{"compound": "Zr3Ga2", "space_group": "#127", "system": "shear strain of +4.5% between the [100] and [001] directions", "method": "DFT-r2SCAN", "near-Fermi-level density of states (DOS, window half-width ≈ 0.2 eV) [states/eV per atom]": 1.046, "ΔE vs. the undeformed cell [meV atom⁻¹]": 11.38, "σ_shear [GPa]": 4.071}
{"compound": "ZrGeO4", "space_group": "#113", "method": "DFT-PBE", "directionally averaged hole effective mass (harmonic mean) [m_e]": 1.999}
{"compound": "ZrNb4AlN6", "space_group": "#156", "method": "PET-OMat-S (machine-learned potential)", "ΔE_f [eV per atom]": -1.09}
{"compound": "Cd2WMoO8", "space_group": "#3", "method": "DFT-PBEsol", "volume [Å^3/atom]": 12.4}
{"compound": "YScAlN3", "space_group": "#156", "method": "DFT-r2SCAN", "conduction-band effective mass [m_e]": 0.31}
{"compound": "FeNi5O6", "space_group": "#12", "method": "DFT-PBE", "remark": "not the ground state; doubtful", "near-Fermi-level density of states (DOS, window half-width ≈ 0.4 eV) [states/eV per atom]": 0.591, "spin polarization P close to the Fermi level [%]": -47.32}
{"compound": "KTaO3", "space_group": "Pm-3m", "method": "PET-OMat-S (machine-learned potential)", "volume [Å^3/atom]": 13.1, "measured": "volume 12.69 Å³/atom (298 K, diffraction)"}
{"compound": "w-BN", "method": "HSEsol", "computed smallest direct gap [eV]": 9.820, "measured": "BN (hexagonal (layered), P63/mmc): smallest direct gap 6.42 eV (film, 300 K, photocurrent excitation spectroscopy)"}
{"compound": "SnZnO2", "space_group": "#6", "method": "PBEsol+D3(BJ)", "computed bandgap energy [eV]": 0.27}
{"compound": "Hf2Ni2GeSi", "space_group": "#31", "method": "MACE-MPA-0 (machine-learned potential)", "bulk modulus B [GPa]": 160}
{"compound": "Ta2Nb2MoC5", "space_group": "#166", "method": "AM05", "remark": "doubtful: it includes the strain energy of another functional's geometry", "ΔE_f [eV per atom]": -0.49}
{"compound": "NaY3S3TeSe", "space_group": "#174", "method": "DFT-PBE", "remark": "doubtful: it includes the strain energy of another functional's geometry", "ΔE_f [eV per atom]": -1.41}